Simulation summary

ScAlO₃ in I4/mcm, no. 140 (at 4 GPa) was studied in PET-OMAD-S (machine-learned potential), where its volume equals 9.2 Å³ per atom. Experimentally, ScAlO3 (Pnma) at ambient pressure has a volume of 9.30 Å³/atom (293 K, diffraction).